Computed values

Compound	Space group	Case	Functional	Remark	Result	expt.
BaHgSn	P63/mmc	-	DFT (r2SCAN)	-	net spin moment 0.0 μB/atom	-
BeSiS3	I-42d	-	hybrid DFT (HSE06)	-	theoretical smallest direct band-gap energy E$_g$,dir 3.68 eV	-
NdRhSn	P-62m	-	DFT (r2SCAN)	-	ΔH$_f$ -0.9 eV per atom	-
Sn4GeSbI	I-4m2	-	r²SCANh	-	net spin moment 0.0 μB/atom	-
Li$_2$H	Pbcn	-	r²SCAN+rVV10	-	volume 12 Å³/atom	-
Mg$_3$Al$_2$N$_4$	P$\bar{3}$m1	-	hybrid DFT (HSE06)	without LO-TO splitting	highest phonon wavenumber at q = 0 (without LO–TO splitting) 911 cm-1	-
MgTiSb₂O₈	Cmmm, #65	-	DFT (r2SCAN)	-	ΔH$_f$ -2.3 eV per atom	-
CsTiMoO$_4$(AsO$_4$)	P3	-	DFT (r2SCAN)	-	optical dielectric constant calculated with r2SCAN 3.33	-
LiPt$_2$Al$_4$	R$\bar{3}$m	-	DFT (r2SCAN)	-	volume 15 Å³/atom	-
ScPtP	F$\bar{4}$3m	-	r²SCAN+rVV10	-	net spin moment 0.0 μB/atom	-
Ti$_2$Cu$_3$	I4/mmm	-	DFT (r2SCAN)	-	ΔH$_f$ -0.1 eV per atom	formation enthalpy = -46.8 kJ/mol (calorimetry)
GaAlP$_2$	P6$_3$mc	carriers: holes	PBEsol, with HSE06's band energies	-	μ$_h$ (best axis, full matrix elements) 160 cm²/(V s); hole mobility perpendicular to the c axis in a tetragonal, trigonal or hexagonal crystal 160 cm²/(V s); μ$_h$ along c (tetragonal, trigonal or hexagonal) 110 cm²/(V s); hole mobility weighted by the density-of-states effective mass to the power 3/2 100 cm²/(V s); momentum relaxation time τ$_m$ for holes 70 fs; abs(S) at n$_h$ = 10¹⁸ cm⁻³ (same model) 440 μV K⁻¹	-